Simulation summary

With hybrid DFT (HSE06), we obtain for VAlO3 [P2_1/m, No. 11] (remark: not the ground state) a net magnetization of 0.4 μB per atom.
With PET-OMAD-S (machine-learned potential), we obtain for a (100)-oriented PdCuIn4 surface [I422, No. 97] (6.6 Å film) a γ_surf of 0.8 J m⁻².
With hybrid DFT (HSE06), we obtain for a neutral lattice vacancy in beta-quicksilver (32-atom cell, from the pure elements) (remark: doubtful: it includes the strain energy of another functional's geometry) an energy of formation of -0.1 eV.
With hybrid DFT (HSE06), we obtain for the neutral C interstitial in Rh2ZnIn5 [P4_2/m, No. 84] (32-atom cell, from the pure elements) (remark: doubtful: it includes the strain energy of another functional's geometry) an energy of formation of 3.5 eV.
With DFT (r2SCAN), we obtain for the (001) surface of monoclinic NiCo2Se4 [C2/m] (5.3 Å film) a calculated energy band gap of 0.0 eV.
Calculations on a (100)-oriented ZnAlNO surface [Pca2_1, No. 29] (5.5 Å film) with hybrid DFT (HSE06) yield a calculated energy band gap of 3.3 eV.
Calculations on Zn substituting for Pd (next to 6 Ag, 2 In and 3 Ni) in PdNiAgIn2 [P3m1] (1 in 6) with WC yield a near-Fermi-level density of states (DOS, window half-width ≈ 0.4 eV) of 0.494 states/eV per atom.
Calculations on Pt3Pd2Zn4 [P-3m1, No. 164] with DFT-LDA yield a near-Fermi-level density of states (DOS, window half-width ≈ 0.4 eV) of 0.308 states/eV per atom.
Calculations on Y replacing Ca in CaNiO3 [R-3c, No. 167] (1 in 8) with DFT (PBEsol) yield an energy of substitution of -3.6 eV.
With PET-OMAD-S+D3(BJ) (machine-learned potential), we obtain for a (010)-oriented Mg3HfTi2N6 surface [C2/m, No. 12] (13.8 Å film) a γ_surf of 3.3 J m⁻².
Calculations on Zn replacing Ge in chalcopyrite cadmium germanium diphosphide [I-42d, No. 122] (1 in 8) with DFT (PBEsol) yield an energy of substitution of 1.1 eV.
Calculations on a (001)-oriented ZrGa2Al3 surface [C2/c, No. 15] (7.8 Å film) with HSE12s yield a near-Fermi-level density of states (DOS, window half-width ≈ 0.2 eV) of 0.272 states/eV per atom.
With HISS, we obtain for a (11-20)-oriented CaPtP surface [P-6m2, No. 187] (4.0 Å film) an E_vac − E_F of 4.3 eV.
With DFT (r2SCAN), we obtain for a neutral vacant Mn site in CaMn2Bi2 [P-3m1, No. 164] (30-atom cell, from the pure elements) an energy of formation of 1.2 eV.
With DFT-LDA, we obtain for the (110) surface of MgScNi [P4/mmm] (6.7 Å film) (remark: doubtful: it includes the strain energy of another functional's geometry) a γ_surf of 1.3 J m⁻².
With hybrid DFT (HSE06), we obtain for a (110)-oriented CdSn3Te4 surface [P4/mmm, No. 123] (9.3 Å film) (remark: doubtful) a conduction band minimum below the vacuum level of 3.8 eV.
Calculations on a (001)-oriented wolframite indium orthotantalate surface [P2/c, No. 13] (10.3 Å film) with DFT-LDA yield a calculated energy band gap of 2.7 eV.
With DFT (r2SCAN), we obtain for Ga replacing Pb in caesium lead bromide (CsPbBr3) [R-3c, No. 167] (1 in 6) an energy of substitution of 1.4 eV.
Calculations on calcite-type AlBO3 [R-3c] with DFT (r2SCAN) yield a lattice parameter along the a axis of 4.465 Å and a c-axis length of 13.73 Å. Experimentally, it has a = 4.464, c = 13.745 Å (diffraction).
Calculations on a thin (110)-oriented layer of WRh (about 8 Å thick ({100} on the underlying cubic axes), with Co for the outermost Rh) with DFT (PBEsol) yield an average nearest-neighbor distance ⟨d_NN⟩ of 2.552 Å, a vertical distance between the top and bottom atoms of 5.506 Å and a distance from a substituted site to the nearest host atom in the film of 2.531 Å.
Calculations on a (110)-oriented MgCo3Al2 surface [P4/mmm, No. 123] (4.0 Å film) with DFT (PBEsol) yield an average nearest-neighbor distance ⟨d_NN⟩ of 2.420 Å, an extent of the slab's atomic coordinates along the surface normal of 2.930 Å and a separation of the closest pair of atoms of 2.339 Å.
With SG4, we obtain for In substituting for Mg in MgSn2 [P-62m] (1 in 12) a near-Fermi-level density of states (DOS, window half-width ≈ 0.4 eV) of 0.514 states/eV per atom.
With SCAN+rVV10, we obtain for a (100)-oriented CaAuGa surface [C2/m, No. 12] (7.7 Å film) an E_vac − E_F of 3.0 eV.
Calculations on B replacing C (next to 2 Hf and 4 Ta) in tetratantalum hafnium pentacarbide (HfTa4C5) [I4/m, No. 87] (1 in 15) with hybrid DFT (HSE06) yield a near-Fermi-level density of states (DOS, window half-width ≈ 0.4 eV) of 0.245 states/eV per atom.
Calculations on a (010)-oriented YPtAg surface [Cmcm, No. 63] (9.5 Å film) with hybrid DFT (HSE06) yield a near-Fermi-level density of states (DOS, window half-width ≈ 0.2 eV) of 0.386 states/eV per atom.
Calculations on Zr replacing W in orthorhombic tungsten monoboride (1 in 14) with DFT (r2SCAN) yield an energy of substitution of -1.1 eV.
With PBEsol+DMFT, we obtain for MgCo2P2 [I4/mmm, No. 139] a long-time d-shell moment in the paramagnet (maximum over sites) of 0.155 Bohr magnetons and a maximum instantaneous local moment of a d shell of 1.337 Bohr magnetons.
With DFT (r2SCAN), we obtain for vacancy-ordered double perovskite K2RuBr6 a near-Fermi-level density of states (DOS, window half-width ≈ 0.4 eV) of 0.407 states/eV per atom, an electron spin polarization in an energy window around E_F of -99.44 % and a highest spin moment of any atom of 1.455 Bohr magnetons.
Calculations on the (100) face of cobalt digermanide (CoGe2) [C2/m, No. 12] (14.4 Å film) with DFT (r2SCAN) yield an E_vac − E_F of 4.6 eV.
Calculations on IrCoGe4 [P4/mmm, No. 123] with HSE03 yield a near-Fermi-level density of states (DOS, window half-width ≈ 0.4 eV) of 0.318 states/eV per atom.
With DFT (r2SCAN), we obtain for a neutral vacant K site (site 3 of 3) in RbK3Ag2Sb2 [Pm, No. 6] (32-atom cell) (remark: doubtful: the moment doesn't fit the electron count, so bands are partly filled on this k-mesh) a cell spin magnetic moment of 0.759 Bohr magnetons and a highest spin moment of any atom of 0.142 Bohr magnetons.
With DFT (r2SCAN), we obtain for Co replacing Mn (site 2 of 3) in Mn4CrO8 [C2/m, No. 12] (1 in 8) (remark: not the ground state) an energy of substitution of 1.9 eV.